Calculations on As2O6Sr [P-31m] with HSE06 yield a volume of 12 Å³/atom.
Calculations on BaIn2Pd3 [P6/mmm] with r2SCAN yield a volume of 22 Å³/atom.
Calculations on InNSr [P4/nmm] with PBEsol yield a volume of 20 Å³/atom.
Calculations on Na2O4TlY [P2/m] with r2SCAN yield a volume of 14 Å³/atom.
When AlPS4 (P222) is measured, the volume is 23.99 Å³/atom (diffraction). With rev-vdW-DF2, we obtain for AlPS4 [P-42c] a volume of 26 Å³/atom.
Calculations on As2Ga2K2O7 [P-31c] with r2SCAN+rVV10 yield a volume of 16 Å³/atom.
With r2SCAN, we obtain for Pd4Se [P-42_1c] a volume of 16 Å³/atom.
With r2SCAN+rVV10, we obtain for Li5Sb4 [Immm] a volume of 21 Å³/atom.
Calculations on InNZr2 MAX phase with r2SCAN yield a volume of 17 Å³/atom.
With r2SCAN, we obtain for Cs2NaI [R-3m] a volume of 71 Å³/atom.
When F4K2OTe (Cmcm) is measured, the volume is 17.95 Å³/atom (diffraction). With r2SCAN+rVV10, we obtain for F4K2OTe [Cmcm] a volume of 17 Å³/atom.
With r2SCAN, we obtain for Zr5TiTe2 [C2] a volume of 22 Å³/atom.
Calculations on AcPt2 [Fd-3m] with r2SCAN yield a volume of 21 Å³/atom.
Calculations on Th2Bi2AsSe [P4mm] with PBEsol yield a volume of 27 Å³/atom.
Calculations on SiTeTi [P4/nmm] with r2SCAN+rVV10 yield a volume of 20 Å³/atom.
With r2SCAN, we obtain for Ni3Zn5 [Cmmm] a volume of 12 Å³/atom.
Calculations on HgTiO3 [R-3c] with r2SCAN yield a volume of 11 Å³/atom.
With r2SCAN, we obtain for MAX-phase CGaV2 a volume of 12 Å³/atom.
Calculations on LiS2Sb [C2/m] with r2SCAN+rVV10 yield a volume of 22 Å³/atom.
Calculations on ErMg2Na [Fm-3m] with PBEsol yield a volume of 26 Å³/atom.
Calculations on NaVO2 [R-3m] with r2SCAN+U yield a volume of 10 Å³/atom.
Calculations on Nb2S4Zn [F-43m] with r2SCAN yield a volume of 19 Å³/atom.
With r2SCAN, we obtain for LiMoO6Ta [P2_1/c] a volume of 11 Å³/atom.
In the lab, KTe (P63/mmc) shows a volume of 42.70 Å³/atom (diffraction). With r2SCAN+rVV10, we obtain for β-KTe [P6_3/mmc] a volume of 41 Å³/atom.
Calculations on LiNNi [P4/mmm] with r2SCAN+rVV10 yield a volume of 11 Å³/atom.
Experiment gives Se2Th (Pnma) a volume of 25.41 Å³/atom (diffraction). Calculations on Se2Th [Amm2] with rev-vdW-DF2 yield a volume of 25 Å³/atom.
Calculations on BeICl [Cmmm] with r2SCAN+rVV10 yield a volume of 28 Å³/atom.
Calculations on Au2Sc [I4/mmm] with r2SCAN yield a volume of 18 Å³/atom.
With r2SCAN+rVV10, we obtain for Al2GeP4Zn [P222_1] a volume of 20 Å³/atom.
With r2SCAN+rVV10, we obtain for KBiHgSe3 [Cmcm] a volume of 29 Å³/atom.
Calculations on AlO4V [I4_1/a] with r2SCAN yield a volume of 12 Å³/atom.
With r2SCAN+rVV10, we obtain for As2Au2CuK3 [C2/m] a volume of 26 Å³/atom.